DFT results

Calculations on tetragonal GaLiS₂ in I4̄2d with mBEEF yield a calculated band gap E_g of 3.9 eV. As measured, GaLiS2 (Pna21) has a band gap of 4.15 eV. Calculations on monoclinic BaSiP₂O₈ in C2/m (at 6 GPa) with GW (G0W0 from HSE06) yield a calculated band gap E_g of 8.9 eV. Calculations on rhombohedral KCsCl₂ in R3̄m with PBEsol+D3(BJ) yield a calculated band gap E_g of 3.2 eV. Calculations on trigonal Ti₂SSeTe₂ in P3m1 (on the lattice of Hf2SSeTe2) with HSE06+D3(BJ) yield a calculated band gap E_g of 0.0 eV. Calculations on CaMgAu2 in P4/mmm (+3.6% shear strain between [100] and [001]) with HISS yield a calculated band gap E_g of 0.0 eV. Calculations on orthorhombic SiGe in I2₁2₁2₁ with evGW@r2SCAN yield a calculated band gap E_g of 0.8 eV. As measured, Si0.5Ge0.5 (alloy, amorphous) has an optical gap of 1.43 eV (film, hydrogenated a-Si,Ge:H, about 50 at.% Ge, magnetron sputtered, Tauc plot). With DFT-HSE06, we obtain for KLi2VSe4 in I-42m a calculated band gap E_g of 1.9 eV. Calculations on Mg2NiCu in P4/mmm with DFT-r2SCAN yield a calculated band gap E_g of 0.0 eV. With DFT-HSE06, we obtain for Ag2CdGeS2TeSe in P1 a calculated band gap E_g of 1.1 eV. With DFT-PBEsol, we obtain for tetragonal Zn₂Ag₂Y in I4/mmm (-2.4% biaxial strain in the (110) plane) a calculated band gap E_g of 0.0 eV. Calculations on orthorhombic Ca₃SiO in Imma with N12-SX yield a calculated band gap E_g of 0.5 eV. Experimentally, it has a band gap of 0.87 eV (powder, diffuse reflectance). With DFT-PBEsol, we obtain for IrSb in P63/mmc (+2.4% uniaxial strain along [1-100]) a calculated band gap E_g of 0.0 eV. With mTASK, we obtain for cubic ZnTe in F4̄3m (+2.4% uniaxial strain along [001]) a calculated band gap E_g of 2.6 eV. Experimentally, unstrained ZnTe (zincblende, F-43m) has a band gap of 2.28 eV (300 K). With DFT-HSE06, we obtain for GeSe2 in P41212 a calculated band gap E_g of 2.0 eV. As measured, GeSe2 (amorphous) has an optical gap of 2.2 eV (optical absorption). With DFT (LDA), we obtain for tetragonal ZnPb₄S₃Se₂ in I4mm (on the lattice of Pb4CdS3Se2) (remark: doubtful: the gap is so narrow that the bands may be crossed or inverted) a calculated band gap E_g of 0.1 eV. Calculations on hexagonal LaCO₃F in P6̄2m with DFT (LDA) yield a calculated band gap E_g of 4.3 eV. With HISS, we obtain for La2RhPd in Amm2 a calculated band gap E_g of 0.0 eV. Calculations on monoclinic Si₅C₂Ge₃ in Cm with DFT-HSE06 yield a calculated band gap E_g of 0.0 eV. With DFT-HSE06, we obtain for monoclinic SnHgCu₂Se₃Te in Cm (-0.5% biaxial strain in the (010) plane) (remark: doubtful) a calculated band gap E_g of 0.3 eV. Calculations on MgHgSn2P4 in I-4 (+1.6% uniaxial strain along [001]) with DFT-HSE06 yield a calculated band gap E_g of 1.3 eV. With HSE12s, we obtain for Y2Si3Al3 in Pmmm a calculated band gap E_g of 0.0 eV. Calculations on monoclinic Cd₂ZnMgTe₄ in Cm (+1.5% biaxial strain in the (010) plane) with evGW0@PBEsol yield a calculated band gap E_g of 1.8 eV. With DFT-HSE06, we obtain for Al5P4Sb in R3m (+1% biaxial strain in the (0001) plane, other dimensions held) a calculated band gap E_g of 0.7 eV. With PBEsol+DMFT, we obtain for trigonal TiSi₅C₆ in P3m1 a calculated band gap E_g of 1.1 eV. With SCAN0, we obtain for monoclinic Na₂HOBr in P2₁/m a calculated band gap E_g of 6.0 eV. Calculations on trigonal Al₂MoTi₃ in P3̄m1 with vdW-DF-cx yield a calculated band gap E_g of 0.0 eV. Calculations on LaZnSn2 in P4/nmm with DFT-r2SCAN yield a calculated band gap E_g of 0.0 eV. Calculations on LiCuHgSnS4 in I-4 with DFT-HSE06 yield a calculated band gap E_g of 1.5 eV. Calculations on orthorhombic SrRa₃Se₄ in Cmmm (on the lattice of Ra3SrS4) with WC yield a calculated band gap E_g of 1.8 eV. With DFT-r2SCAN, we obtain for trigonal HgNaRbF₆ in P312 a calculated band gap E_g of 0.0 eV. With DFT-HSE06, we obtain for rhombohedral Zn₂SSe in R3m a calculated band gap E_g of 2.6 eV. Calculations on hexagonal Ag₃Ga in P6̄m2 with LDA+SOC yield a calculated band gap E_g of 0.0 eV.